We ran AM05+U on GdCuOSe [P4/nmm] (+2.25% uniaxial strain along [100], other dimensions held) and found that its highest spin magnetic moment among all atomic sites is 6.865 Bohr magnetons.
We ran PET-OMat-S+D3(BJ) (machine-learned potential) on delafossite AgInO2 [R-3m] (remark: without LO-TO splitting) and found that its top zone-centre optical mode is 583 cm^-1. In experiments on AgInO2 (R-3m), the highest zone-centre phonon is 614 cm⁻¹ (3-layer polytype, powder, Raman).
When Co₃CuAl₂ [P4mm] (+3% biaxial strain in the (001) plane) is calculated with OFR2, the magnetic moment is 0.45 μB/atom.
We ran HISS on TiRuNiAl [F4̄3m] and found that its avg. Fermi velocity vF is 4.395 10⁵ m/s, its C11 is 136.7 GPa, its C12 is 258.4 GPa and its C44 is 129.3 GPa.
When FeMn₃B₂ [Fmm2] (-1% biaxial strain in the (001) plane) is calculated with DFT-PBEsol (remark: without LO-TO splitting), the top zone-centre optical mode is 631 cm^-1.
We ran PET-OMat-S (machine-learned potential) on NbSbO₅ [P4/n] and found that its C44 is 36.13 GPa, its Poisson's ratio νH in the Hill approximation is 0.191, its longitudinal acoustic velocity (polycrystalline average) is 4.486 km/s, its transverse wave speed cT in a polycrystalline solid is 2.773 km/s and its elastic-constant Debye temperature TD is 374.5 K.
When CuRh3 [I4/mmm] is calculated with PET-OMAD-S (machine-learned potential), the bulk modulus B is 255 GPa.
When CuPdAu₇ [P312] is calculated with EAM (force field), the bulk modulus B is 168 GPa.
When ordered Ba₀.₅Sr₀.₅FBr [P4mm] is calculated with DFT (r2SCAN) (remark: doubtful: two programs disagree under PBEsol), the lattice thermal conductivity (κxx + κyy + κzz)/3 at 300 K is 1.813 W/mK, the phonon thermal conductivity κph in the plane normal to c at 300 K is 2.146 W/mK, the c-axis lattice thermal conductivity at 300 K is 1.146 W/mK and the orientation-averaged phonon thermal conductivity at 300 K for isotopically pure material is 1.821 W/mK.
We ran WC on InZr2Ti [P4/mmm] and found that its cell volume per atom is 20.6 Å^3/atom.
We ran DFT (r2SCAN) on ZrVNb₂N₄ [Pmm2] and found that its formation enthalpy is -1.35 eV atom⁻¹.
When TaNb₅S₆ [P3̄1m] (+2% biaxial strain in the (0001) plane) is calculated with DFT (r2SCAN), the density of states N(E) averaged over approximately EF ± 0.4 eV is 0.607 states/eV per atom and the avg. in-plane stress (+ = tension) is 5.628 GPa.
We ran DFT-PBEsol on ordered ScTe₀.₅S₀.₅ [R3m] (+2% biaxial strain in the (11-20) plane, other dimensions held) (remark: doubtful: the average over energy may be far from the value at the Fermi level itself, and can even change the other way) and found that its density of states N(E) averaged over approximately EF ± 0.2 eV is 0.232 states/eV per atom.
When WReS₃Te [P3m1] is calculated with optB86b-vdW, the density of states N(E) averaged over approximately EF ± 0.2 eV is 0.360 states/eV per atom.
We ran DFT (r2SCAN) on Cs2AlGaF8 [I4/mmm] (remark: doubtful: the cell and its end members may not have kept one structure) and found that its mixing enthalpy with respect to P4/mmm CsAlF₄ and P4/mmm CsGaF₄ is 0.777 meV per atom.
When SrGaP [P4/nmm] is calculated with DFT (LDA), the lowest ω_opt(Γ) (< 0 if imaginary) is -56.42 cm^-1.
We ran DFT-PBEsol on Ti₆VMoC₄ [R3m] and found that its density of states N(E) averaged over approximately EF ± 0.4 eV is 0.748 states/eV per atom, its G_VRH is 52.02 GPa, its Hill-averaged Young's modulus is 141.5 GPa, its C11 is 299.6 GPa, its C12 is 130.2 GPa and its C13 is 89.55 GPa.
When Ta₂RuAlN₂ [P4/nmm] is calculated with DFT-PBEsol, the bulk modulus B is 222 GPa.
When HfFeNiSi₂ [I4̄m2] (-2.4% uniaxial strain along [001]) is calculated with MS-B86bl, the cell volume per atom is 13.1 Å^3/atom.
When Ca₂Sn₃ [Immm] is calculated with hybrid DFT (HSE06) (remark: without LO-TO splitting), the top zone-centre optical mode is 190 cm^-1.
We ran DFT-PBEsol on In₆AlAs₆Sb [R3m] (at 1 GPa) and found that its cell volume per atom is 27.8 Å^3/atom.
We ran PET-MAD-S 1.6+D3(BJ) (machine-learned potential) on Ga₇As₆N [I4̄m2] and found that its formation enthalpy is -0.34 eV atom⁻¹.
We ran BEEF-vdW on ordered Ti₂Sn₀.₅Ge₀.₅AsTe₂ [I4̄2m] and found that its density of states N(E) averaged over approximately EF ± 0.4 eV is 0.619 states/eV per atom.
We ran DFT (r2SCAN) on BeZn₃S₄ [P4̄3m] (+1.6% uniaxial strain along [001]) and found that its cell volume per atom is 18.3 Å^3/atom.
We ran evGW0@PBEsol on Ga2S2Te [I41md] and found that its computed band gap is 3.45 eV.
When BaCaAlAu₂ [I4̄m2] is calculated with PET-OMAD-S (machine-learned potential), the lowest ω_opt(Γ) (< 0 if imaginary) is 42.79 cm^-1.
When w-AlN (-2.25% biaxial strain in the (11-20) plane) is calculated with DFT (LDA), the cell volume per atom is 10.0 Å^3/atom. Experimentally, unstrained AlN (P63mc) has a volume of 10.43 Å³/atom (diffraction).
We ran PET-OMat-S (machine-learned potential) on MgCuNiAl [F4̄3m] and found that its cell volume per atom is 13.5 Å^3/atom.
We ran DFT-PBEsol on ordered Hg₀.₇₅Zn₀.₂₅Te [Pm] and found that its cell volume per atom is 32.8 Å^3/atom.
We ran DFT (r2SCAN) on La3Y3Mg2InAl3 [Imm2] and found that its density of states N(E) averaged over approximately EF ± 0.4 eV is 0.572 states/eV per atom, its largest normal-mode wavenumber at the simulation cell's Brillouin-zone center is 226.7 cm^-1 and its mixing enthalpy with respect to F4̄3m LaYInAl and F4̄3m LaYMgAl is -5.519 meV per atom.
When SrCuGa [P6₃/mmc] is calculated with r2SCAN+D3(BJ)-ATM, the density of states N(E) averaged over approximately EF ± 0.2 eV is 0.775 states/eV per atom.
When alpha-Bi₂Se₃ (-4.5% uniaxial strain along [0001]) is calculated with rVV10, the E_strained − E_unstrained is 6.999 meV per atom and the uniaxial stress σ (positive in tension) is -1.685 GPa.